Computed values

Compound  Space group  Case  Functional  Volume [Å³/atom]  measured
Zn3CdHg2Se4Te2  Cm, monoclinic  -  HSE06 hybrid DFT  28.0  -
TaMo5  P-1  -  DFT (PBEsol)  15.7  -
Cu3SbS4  P-43m, cubic  +2.4% uniaxial strain along [111]  optB88-vdW  20.5  unstrained Cu3SbS4 (I-42m): volume 19.49 Å³/atom (diffraction)
CaHfBi2  C2/m  -  HSE06 hybrid DFT  29.7  -